With HSEsol, we obtain for AgPbBr3 (Pm) a volume per atom of 36.0 Å³ per atom.
Calculations on orthorhombic ZrNb$_{3}$C$_{4}$ (Cmmm) with DFT (r2SCAN) yield a calculated VBM–CBM gap of 0.00 eV.
Calculations on rhombohedral SrNiMnZn (R3m) with DFT-PBEsol yield a density of states within about 0.2 eV of the Fermi energy of 0.771 states/eV per atom, an avg. Fermi velocity v$_{F}$ of 2.663 10⁵ m/s, a spin polarization near E$_{F}$ of -34.54 % and a maximum local spin moment of 3.210 Bohr magnetons.
With PET-OMAD-S (machine-learned potential), we obtain for cubic CaCd$_{3}$F$_{8}$ (Pm$\bar{3}$m) a volume per atom of 13.1 Å³ per atom.
With DFT-PBEsol, we obtain for trigonal RbNaAsH (P3m1) a m$_{e}$* of 0.20 m_e.
Calculations on hexagonal Mg$_{2}$PdAl (P6$_{3}$/mmc) with DFT-PBEsol yield an elastic constant C$_{33}$ of 112.8 GPa, an elastic constant C$_{44}$ of 47.72 GPa, a polycrystalline Poisson's ratio ν (Hill average) of 0.271, an isotropic aggregate V$_{P}$ of 5.729 km/s, a transverse elastic wave velocity in the polycrystal of 3.211 km/s and a Θ$_{D}$ (elastic) of 407.3 K.
With DFT (r2SCAN), we obtain for BaAuSn (P63/mmc) a formation energy of -0.77 eV per atom.
Calculations on Ta3Nb5Au2 (Amm2) (at 2 GPa) with N12 yield a volume per atom of 17.3 Å³ per atom.
In experiments on Ta2C (P-3m1), the volume is 13.77 Å³/atom (293 K, diffraction). With r2SCAN+SOC, we obtain for anti-CdI2-type Ta$_{2}$C a volume per atom of 13.8 Å³ per atom.
Calculations on Ca2CuPt3 (R-3m) with PET-OMat-S (machine-learned potential) yield a Θ$_{D}$ (elastic) of 268.4 K.
Calculations on MgIn2Te4 (P-42m) with DFT-PBEsol yield a bulk elastic modulus of 27 GPa.
Calculations on orthorhombic La$_{4}$Pt$_{4}$Sb$_{3}$As (Imm2) with DFT-PBEsol yield a volume per atom of 23.9 Å³ per atom.
Calculations on tetragonal CaAgCuSi$_{2}$ (I$\bar{4}$m2) (under 4.5 GPa) with DFT (r2SCAN) yield an a-axis lattice constant of 4.076 Å, a unit-cell edge length c of 10.12 Å, a crystallographic density D$_{x}$ of 5.286 g cm⁻³, an average nearest-neighbor distance ⟨d$_{NN}$⟩ of 2.520 Å, a minimum first-shell coordination distance d$_{min}$ of Ca of 3.100 Å and a longest Ca bond length in the first coordination shell of 3.249 Å.
Calculations on tetragonal Y$_{2}$TeSe (P4mm) with DFT-PBEsol yield a density of states within about 0.2 eV of the Fermi energy of 0.480 states/eV per atom, an avg. Fermi velocity v$_{F}$ of 5.583 10⁵ m/s, a Drude ħω_p (rms average over x, y and z) of 4.205 eV, an intraband plasma frequency ω$_{p}$ (E ∥ ab) of 4.695 eV, a ħω_p,c of 2.994 eV and a directionally averaged resistivity–mean free path product of 17.42 10⁻¹⁶ Ω m².
Calculations on monoclinic Br$_{2}$ICl (C2/m) with TASK (remark: doubtful) yield a m$_{e}$* of 2.55 m_e.
Calculations on orthorhombic Y$_{3}$NbO$_{7}$ (Cmcm) with hybrid DFT (HSE06) (remark: without LO-TO splitting) yield a top zone-centre optical mode of 927 1/cm.
Calculations on cubic Rb$_{4}$ClBr$_{3}$ (Pm$\bar{3}$m) with hybrid DFT (HSE06) yield a calculated lowest direct band-gap energy E$_{dir}$ of 5.545 eV, a direction-averaged hole mass m$_{h}$ (harmonic mean) of 1.561 m_e, a Hill-averaged shear modulus G$_{H}$ of 7.00 GPa, a polycrystalline Young's modulus (Hill) of 17.84 GPa, an elastic constant C$_{11}$ of 30.38 GPa and an elastic constant C$_{12}$ of 4.60 GPa.
With DFT (r2SCAN), we obtain for tetragonal Ti$_{5}$MoAu$_{2}$ (P$\bar{4}$m2) a formation energy of -0.35 eV per atom.
Calculations on monoclinic CdMg$_{3}$Se$_{2}$STe (Cm) with PET-OMAD-S (machine-learned potential) yield a Hill-averaged shear modulus G$_{H}$ of 13.34 GPa, a polycrystalline Young's modulus (Hill) of 36.48 GPa, a polycrystalline Poisson's ratio ν (Hill average) of 0.367, an isotropic aggregate V$_{P}$ of 4.074 km/s, a transverse elastic wave velocity in the polycrystal of 1.867 km/s and a Θ$_{D}$ (elastic) of 208.1 K.
Calculations on trigonal SrMg$_{7}$O$_{8}$ (P3m1) with DFT (LDA) yield an average high-frequency dielectric constant of 3.146, a direction-averaged n(0) of 1.774 and a signed birefringence (n$_{ε}$ − n$_{ω}$) of 0.004.
Calculations on Sr2Pd2Mn2Si3Ge (C2) with DFT-PBEsol yield a bulk elastic modulus of 83 GPa.
With DFT-PBEsol, we obtain for orthorhombic Al$_{2}$NP (Pmc2$_{1}$) a lowest ω$_{opt}$(Γ) (< 0 if imaginary) of 130.0 1/cm.
Calculations on tetragonal W$_{8}$Al$_{3}$C (P422) with hybrid DFT (HSE06) yield a volume per atom of 14.3 Å³ per atom.
With WC, we obtain for orthorhombic Ti$_{3}$InN (Pmmm) a density of states within about 0.2 eV of the Fermi energy of 0.750 states/eV per atom.